Calculations on La2TeCl2 in R-3m with r2SCAN+rVV10 yield a crystal density of 5.06 g/cc, an atomisation energy per atom of 4.91 eV/atom and a N(E_F) of 0.389 per eV per atom.

With PBE, we obtain for KAg3Se2 in C2/m a cell volume per atom of 24.9 Å³ per atom. Experiment gives it a volume of 23.98 Å³/atom (diffraction).

With r2SCAN, we obtain for FeSi in I-4m2 a crystal density of 5.28 g/cc, an energy relative to competing phases of 474 meV per atom, an atomisation energy per atom of 4.47 eV/atom and a N(E_F) of 0.52 per eV per atom. In experiments on FeSi (P213), the density is 6.16 g/cm³ (X-ray).

With PBE, we obtain for NaAgAl2S4 in Pc a heat of formation of -0.99 eV/atom.

Calculations on La2MgAg2 in Immm with r2SCAN yield a heat of formation of -0.25 eV/atom.

With PBE, we obtain for NbNiB in F-43m a heat of formation of -0.22 eV/atom.

Calculations on K3RhO3 in P-1 with r2SCAN yield a heat of formation of -1.29 eV/atom.

Calculations on Na2NiInF7 in Imma with r2SCAN yield a cell volume per atom of 13.3 Å³ per atom.

Calculations on CsRh3Se5 in C2/m with r2SCAN+rVV10 yield a crystal density of 6.93 g/cc, an energy relative to competing phases of -5 meV per atom and an atomisation energy per atom of 4.21 eV/atom.

Calculations on Cs2In2IBr5 in I4 with r2SCAN+rVV10 yield a net magnetic moment μ of 0.00 Bohr magnetons per atom.

With r2SCAN, we obtain for Pt2AuCd3 in P4/mmm a modulus of rigidity (G) of 37 GPa and an E of 101 GPa.

Calculations on Fe2Ru(CN)6 in P-31m (no spin) with r2SCAN yield a heat of formation of 0.38 eV/atom.